## cesium lutetium cadmium telluride CsLuCdTe3 in Cmcm, no. 63
DFT-r2SCAN results
lattice thermal conductivity along a at 300 K by the Boltzmann equation in r2SCAN: 1.34 W/(m K)
lattice thermal conductivity along b at 300 K by the Boltzmann equation in r2SCAN: 0.33 W/(m K)
lattice thermal conductivity along c at 300 K by the Boltzmann equation in r2SCAN: 0.84 W/(m K)
free path beyond which half of the heat is carried at 300 K by the Boltzmann equation in r2SCAN: 11.6 nm
mean lattice thermal conductivity with one isotope of each element at 300 K by the Boltzmann equation in r2SCAN: 0.84 W/(m K)
share of the heat-carrying phonons' scattering that is by four-phonon collisions at 300 K by the Boltzmann equation in r2SCAN: 16.4 %

## sodium lithium selenide NaLiSe in Pnma, no. 62
r2SCAN+rVV10 results
lattice thermal conductivity along a at 300 K by the Boltzmann equation in r2SCAN: 3.46 W/(m K)
lattice thermal conductivity along b at 300 K by the Boltzmann equation in r2SCAN: 4.01 W/(m K)
lattice thermal conductivity along c at 300 K by the Boltzmann equation in r2SCAN: 3.30 W/(m K)
free path beyond which half of the heat is carried at 300 K by the Boltzmann equation in r2SCAN: 14.7 nm
mean lattice thermal conductivity with one isotope of each element at 300 K by the Boltzmann equation in r2SCAN: 3.76 W/(m K)
share of the heat-carrying phonons' scattering that is by four-phonon collisions at 300 K by the Boltzmann equation in r2SCAN: 15.5 %

## Rb3LaSb2O6 in P-3m1
r2SCAN+rVV10 results
lattice thermal conductivity along a at 300 K by the Boltzmann equation in r2SCAN: 1.95 W/(m K)
lattice thermal conductivity along b at 300 K by the Boltzmann equation in r2SCAN: 1.95 W/(m K)
lattice thermal conductivity along c at 300 K by the Boltzmann equation in r2SCAN: 1.13 W/(m K)
free path beyond which half of the heat is carried at 300 K by the Boltzmann equation in r2SCAN: 18.0 nm
mean lattice thermal conductivity with one isotope of each element at 300 K by the Boltzmann equation in r2SCAN: 1.68 W/(m K)
share of the heat-carrying phonons' scattering that is by four-phonon collisions at 300 K by the Boltzmann equation in r2SCAN: 15.9 %

## BaIn4Se7 in Pmn21
r2SCAN+rVV10 results
lattice thermal conductivity along a at 300 K by the Boltzmann equation in r2SCAN: 0.34 W/(m K)
lattice thermal conductivity along b at 300 K by the Boltzmann equation in r2SCAN: 0.47 W/(m K)
lattice thermal conductivity along c at 300 K by the Boltzmann equation in r2SCAN: 0.46 W/(m K)
free path beyond which half of the heat is carried at 300 K by the Boltzmann equation in r2SCAN: 6.1 nm
mean lattice thermal conductivity with one isotope of each element at 300 K by the Boltzmann equation in r2SCAN: 0.43 W/(m K)
share of the heat-carrying phonons' scattering that is by four-phonon collisions at 300 K by the Boltzmann equation in r2SCAN: 21.4 %

## cadmium aluminum oxide CdAl4O7 in C2/c, no. 15
DFT-r2SCAN results
lattice thermal conductivity along a at 300 K by the Boltzmann equation in r2SCAN: 7.53 W/(m K)
lattice thermal conductivity along b at 300 K by the Boltzmann equation in r2SCAN: 7.28 W/(m K)
lattice thermal conductivity along c at 300 K by the Boltzmann equation in r2SCAN: 9.68 W/(m K)
free path beyond which half of the heat is carried at 300 K by the Boltzmann equation in r2SCAN: 49.2 nm
mean lattice thermal conductivity with one isotope of each element at 300 K by the Boltzmann equation in r2SCAN: 8.38 W/(m K)
share of the heat-carrying phonons' scattering that is by four-phonon collisions at 300 K by the Boltzmann equation in r2SCAN: 5.3 %

## silver zinc tin telluride Ag2ZnSnTe4 in I-4, no. 82
r2SCAN+rVV10 results
lattice thermal conductivity along a at 300 K by the Boltzmann equation in r2SCAN: 1.48 W/(m K)
lattice thermal conductivity along b at 300 K by the Boltzmann equation in r2SCAN: 1.48 W/(m K)
lattice thermal conductivity along c at 300 K by the Boltzmann equation in r2SCAN: 1.41 W/(m K)
free path beyond which half of the heat is carried at 300 K by the Boltzmann equation in r2SCAN: 63.4 nm
mean lattice thermal conductivity with one isotope of each element at 300 K by the Boltzmann equation in r2SCAN: 1.46 W/(m K)
share of the heat-carrying phonons' scattering that is by four-phonon collisions in r2SCAN with dispersion forces at 300 K: 29.6 %

## ordered Hg0.2Cd0.8S in R3m, no. 160
DFT-r2SCAN results
lattice thermal conductivity along a at 300 K by the Boltzmann equation in r2SCAN: 3.17 W/(m K)
lattice thermal conductivity along b at 300 K by the Boltzmann equation in r2SCAN: 3.17 W/(m K)
lattice thermal conductivity along c at 300 K by the Boltzmann equation in r2SCAN: 1.42 W/(m K)
free path beyond which half of the heat is carried at 300 K by the Boltzmann equation in r2SCAN: 19.0 nm
mean lattice thermal conductivity with one isotope of each element at 300 K by the Boltzmann equation in r2SCAN: 2.64 W/(m K)
share of the heat-carrying phonons' scattering that is by four-phonon collisions at 300 K by the Boltzmann equation in r2SCAN: 33.3 %

## AgAlTe2 in I-42d
r2SCAN+rVV10 results
lattice thermal conductivity along a at 300 K by the Boltzmann equation in r2SCAN: 1.53 W/(m K)
lattice thermal conductivity along b at 300 K by the Boltzmann equation in r2SCAN: 1.53 W/(m K)
lattice thermal conductivity along c at 300 K by the Boltzmann equation in r2SCAN: 1.42 W/(m K)
free path beyond which half of the heat is carried at 300 K by the Boltzmann equation in r2SCAN: 43.8 nm
mean lattice thermal conductivity with one isotope of each element at 300 K by the Boltzmann equation in r2SCAN: 1.50 W/(m K)
share of the heat-carrying phonons' scattering that is by four-phonon collisions at 300 K by the Boltzmann equation in r2SCAN: 26.7 %

## antifluorite Mg2Ge
DFT-r2SCAN results
lattice thermal conductivity along a at 300 K by the Boltzmann equation in r2SCAN: 10.12 W/(m K)
lattice thermal conductivity along b at 300 K by the Boltzmann equation in r2SCAN: 10.12 W/(m K)
lattice thermal conductivity along c at 300 K by the Boltzmann equation in r2SCAN: 10.12 W/(m K)
free path beyond which half of the heat is carried at 300 K by the Boltzmann equation in r2SCAN: 14.6 nm
mean lattice thermal conductivity with one isotope of each element at 300 K by the Boltzmann equation in r2SCAN: 10.84 W/(m K)
share of the heat-carrying phonons' scattering that is by four-phonon collisions at 300 K by the Boltzmann equation in r2SCAN: 7.9 %
experiment: thermal conductivity = 6.28 W/(m K) (300 K, measured total), thermal conductivity = 6.6 W/(m K) (300 K)

## chalcopyrite MgSiP2
DFT-r2SCAN results
lattice thermal conductivity along a at 300 K by the Boltzmann equation in r2SCAN: 26.62 W/(m K)
lattice thermal conductivity along b at 300 K by the Boltzmann equation in r2SCAN: 26.62 W/(m K)
lattice thermal conductivity along c at 300 K by the Boltzmann equation in r2SCAN: 26.02 W/(m K)
free path beyond which half of the heat is carried at 300 K by the Boltzmann equation in r2SCAN: 200.2 nm
mean lattice thermal conductivity with one isotope of each element at 300 K by the Boltzmann equation in r2SCAN: 27.04 W/(m K)
share of the heat-carrying phonons' scattering that is by four-phonon collisions at 300 K by the Boltzmann equation in r2SCAN: 6.5 %

## thulium gallium oxide TmGaO3 in P63cm, no. 185
DFT-r2SCAN results
lattice thermal conductivity along a at 300 K by the Boltzmann equation in r2SCAN: 14.42 W/(m K)
lattice thermal conductivity along b at 300 K by the Boltzmann equation in r2SCAN: 14.42 W/(m K)
lattice thermal conductivity along c at 300 K by the Boltzmann equation in r2SCAN: 17.66 W/(m K)
free path beyond which half of the heat is carried at 300 K by the Boltzmann equation in r2SCAN: 144.3 nm
mean lattice thermal conductivity with one isotope of each element at 300 K by the Boltzmann equation in r2SCAN: 15.61 W/(m K)
share of the heat-carrying phonons' scattering that is by four-phonon collisions at 300 K by the Boltzmann equation in r2SCAN: 4.0 %

## Ho2C2Te in C2/c, no. 15
DFT-r2SCAN results
remark: without scattering by electrons; metallic, and in good metals electrons carry most of the heat; the lattice part leaves out scattering by electrons, so may be too high
lattice thermal conductivity along a at 300 K by the Boltzmann equation in r2SCAN: 2.53 W/(m K)
lattice thermal conductivity along b at 300 K by the Boltzmann equation in r2SCAN: 1.85 W/(m K)
lattice thermal conductivity along c at 300 K by the Boltzmann equation in r2SCAN: 2.20 W/(m K)
mean lattice thermal conductivity with one isotope of each element at 300 K by the Boltzmann equation in r2SCAN: 2.25 W/(m K)
lattice thermal conductivity in its best direction at 300 K by the Boltzmann equation in r2SCAN: 2.75 W/(m K)

## CdZnSeS in R3m, no. 160
r2SCAN+rVV10 results
lattice thermal conductivity along a at 300 K by the Boltzmann equation in r2SCAN: 5.04 W/(m K)
lattice thermal conductivity along b at 300 K by the Boltzmann equation in r2SCAN: 5.04 W/(m K)
lattice thermal conductivity along c at 300 K by the Boltzmann equation in r2SCAN: 5.34 W/(m K)
free path beyond which half of the heat is carried at 300 K by the Boltzmann equation in r2SCAN: 80.0 nm
mean lattice thermal conductivity with one isotope of each element at 300 K by the Boltzmann equation in r2SCAN: 5.24 W/(m K)
share of the heat-carrying phonons' scattering that is by four-phonon collisions at 300 K by the Boltzmann equation in r2SCAN: 25.0 %

## Ba3Cr2S6 in R-3c
DFT-r2SCAN results
remark: without scattering by spins
lattice thermal conductivity along a at 300 K by the Boltzmann equation in r2SCAN: 1.77 W/(m K)
lattice thermal conductivity along b at 300 K by the Boltzmann equation in r2SCAN: 1.77 W/(m K)
lattice thermal conductivity along c at 300 K by the Boltzmann equation in r2SCAN: 2.91 W/(m K)
mean lattice thermal conductivity with one isotope of each element at 300 K by the Boltzmann equation in r2SCAN: 2.16 W/(m K)
lattice thermal conductivity in its best direction at 300 K by the Boltzmann equation in r2SCAN: 2.91 W/(m K)

## rhombohedral Sb2Te3 in R-3m
r2SCAN+rVV10 results
lattice thermal conductivity along a at 300 K by the Boltzmann equation in r2SCAN: 2.05 W/(m K)
lattice thermal conductivity along b at 300 K by the Boltzmann equation in r2SCAN: 2.05 W/(m K)
lattice thermal conductivity along c at 300 K by the Boltzmann equation in r2SCAN: 0.72 W/(m K)
free path beyond which half of the heat is carried at 300 K by the Boltzmann equation in r2SCAN: 14.9 nm
mean lattice thermal conductivity with one isotope of each element at 300 K by the Boltzmann equation in r2SCAN: 1.61 W/(m K)
share of the heat-carrying phonons' scattering that is by four-phonon collisions at 300 K by the Boltzmann equation in r2SCAN: 9.3 %
experiment: thermal conductivity = 4 W/(m K) (in the basal plane, bulk, approximate), thermal conductivity = 1 W/(m K) (along c, bulk, approximate)

## alpha-ScO(OH)
DFT-r2SCAN results
lattice thermal conductivity along a at 300 K by the Boltzmann equation in r2SCAN: 11.63 W/(m K)
lattice thermal conductivity along b at 300 K by the Boltzmann equation in r2SCAN: 26.34 W/(m K)
lattice thermal conductivity along c at 300 K by the Boltzmann equation in r2SCAN: 10.99 W/(m K)
free path beyond which half of the heat is carried at 300 K by the Boltzmann equation in r2SCAN: 37.4 nm
mean lattice thermal conductivity with one isotope of each element at 300 K by the Boltzmann equation in r2SCAN: 16.34 W/(m K)
share of the heat-carrying phonons' scattering that is by four-phonon collisions at 300 K by the Boltzmann equation in r2SCAN: 4.9 %

## iron titanium oxide Fe2TiO5 in Cmcm, no. 63
DFT-r2SCAN results
remark: without scattering by spins
lattice thermal conductivity along a at 300 K by the Boltzmann equation in r2SCAN: 7.72 W/(m K)
lattice thermal conductivity along b at 300 K by the Boltzmann equation in r2SCAN: 6.81 W/(m K)
lattice thermal conductivity along c at 300 K by the Boltzmann equation in r2SCAN: 8.96 W/(m K)
mean lattice thermal conductivity with one isotope of each element at 300 K by the Boltzmann equation in r2SCAN: 7.84 W/(m K)
lattice thermal conductivity in its best direction at 300 K by the Boltzmann equation in r2SCAN: 8.96 W/(m K)

## Sr2PbO4-type Cd2SnO4
DFT-r2SCAN results
lattice thermal conductivity along a at 300 K by the Boltzmann equation in r2SCAN: 6.08 W/(m K)
lattice thermal conductivity along b at 300 K by the Boltzmann equation in r2SCAN: 5.35 W/(m K)
lattice thermal conductivity along c at 300 K by the Boltzmann equation in r2SCAN: 9.54 W/(m K)
free path beyond which half of the heat is carried at 300 K by the Boltzmann equation in r2SCAN: 32.1 nm
mean lattice thermal conductivity with one isotope of each element at 300 K by the Boltzmann equation in r2SCAN: 7.07 W/(m K)
share of the heat-carrying phonons' scattering that is by four-phonon collisions at 300 K by the Boltzmann equation in r2SCAN: 6.0 %

## strontium magnesium antimonide SrMg5Sb4 in P-3m1, no. 164
r2SCAN+rVV10 results
lattice thermal conductivity along a at 300 K by the Boltzmann equation in r2SCAN: 1.48 W/(m K)
lattice thermal conductivity along b at 300 K by the Boltzmann equation in r2SCAN: 1.48 W/(m K)
lattice thermal conductivity along c at 300 K by the Boltzmann equation in r2SCAN: 1.63 W/(m K)
free path beyond which half of the heat is carried at 300 K by the Boltzmann equation in r2SCAN: 9.7 nm
mean lattice thermal conductivity with one isotope of each element at 300 K by the Boltzmann equation in r2SCAN: 1.55 W/(m K)
share of the heat-carrying phonons' scattering that is by four-phonon collisions at 300 K by the Boltzmann equation in r2SCAN: 14.0 %

## ε-In2S3
DFT-r2SCAN results
lattice thermal conductivity along a at 300 K by the Boltzmann equation in r2SCAN: 3.51 W/(m K)
lattice thermal conductivity along b at 300 K by the Boltzmann equation in r2SCAN: 3.51 W/(m K)
lattice thermal conductivity along c at 300 K by the Boltzmann equation in r2SCAN: 4.41 W/(m K)
free path beyond which half of the heat is carried at 300 K by the Boltzmann equation in r2SCAN: 59.3 nm
mean lattice thermal conductivity with one isotope of each element at 300 K by the Boltzmann equation in r2SCAN: 3.82 W/(m K)
share of the heat-carrying phonons' scattering that is by four-phonon collisions at 300 K by the Boltzmann equation in r2SCAN: 8.0 %

## PtSiSb in Pbca
r2SCAN+rVV10 results
lattice thermal conductivity along a at 300 K by the Boltzmann equation in r2SCAN: 21.21 W/(m K)
lattice thermal conductivity along b at 300 K by the Boltzmann equation in r2SCAN: 16.05 W/(m K)
lattice thermal conductivity along c at 300 K by the Boltzmann equation in r2SCAN: 12.53 W/(m K)
free path beyond which half of the heat is carried at 300 K by the Boltzmann equation in r2SCAN: 125.3 nm
mean lattice thermal conductivity with one isotope of each element at 300 K by the Boltzmann equation in r2SCAN: 16.81 W/(m K)
share of the heat-carrying phonons' scattering that is by four-phonon collisions at 300 K by the Boltzmann equation in r2SCAN: 3.1 %

## strontium yttrium oxide SrY2O4 in Cmcm, no. 63
DFT-r2SCAN results
lattice thermal conductivity along a at 300 K by the Boltzmann equation in r2SCAN: 11.31 W/(m K)
lattice thermal conductivity along b at 300 K by the Boltzmann equation in r2SCAN: 7.44 W/(m K)
lattice thermal conductivity along c at 300 K by the Boltzmann equation in r2SCAN: 6.11 W/(m K)
free path beyond which half of the heat is carried at 300 K by the Boltzmann equation in r2SCAN: 25.6 nm
mean lattice thermal conductivity with one isotope of each element at 300 K by the Boltzmann equation in r2SCAN: 8.30 W/(m K)
share of the heat-carrying phonons' scattering that is by four-phonon collisions at 300 K by the Boltzmann equation in r2SCAN: 10.3 %
experiment: SrY2O4 (Pnma): thermal conductivity = 7.6 W/(m K) (polycrystal, 99% dense, 300 K, laser flash with DSC heat capacity)

## thallium thorium telluride Tl2ThTe3 in C2/m, no. 12
r2SCAN+rVV10 results
lattice thermal conductivity along a at 300 K by the Boltzmann equation in r2SCAN: 0.86 W/(m K)
lattice thermal conductivity along b at 300 K by the Boltzmann equation in r2SCAN: 0.73 W/(m K)
lattice thermal conductivity along c at 300 K by the Boltzmann equation in r2SCAN: 0.70 W/(m K)
free path beyond which half of the heat is carried at 300 K by the Boltzmann equation in r2SCAN: 21.1 nm
mean lattice thermal conductivity with one isotope of each element at 300 K by the Boltzmann equation in r2SCAN: 0.75 W/(m K)
share of the heat-carrying phonons' scattering that is by four-phonon collisions at 300 K by the Boltzmann equation in r2SCAN: 16.0 %

## zinc blende MgS
DFT-r2SCAN results
lattice thermal conductivity along a at 300 K by the Boltzmann equation in r2SCAN: 43.29 W/(m K)
lattice thermal conductivity along b at 300 K by the Boltzmann equation in r2SCAN: 43.29 W/(m K)
lattice thermal conductivity along c at 300 K by the Boltzmann equation in r2SCAN: 43.29 W/(m K)
free path beyond which half of the heat is carried at 300 K by the Boltzmann equation in r2SCAN: 65.5 nm
mean lattice thermal conductivity with one isotope of each element at 300 K by the Boltzmann equation in r2SCAN: 45.95 W/(m K)
share of the heat-carrying phonons' scattering that is by four-phonon collisions at 300 K by the Boltzmann equation in r2SCAN: 11.8 %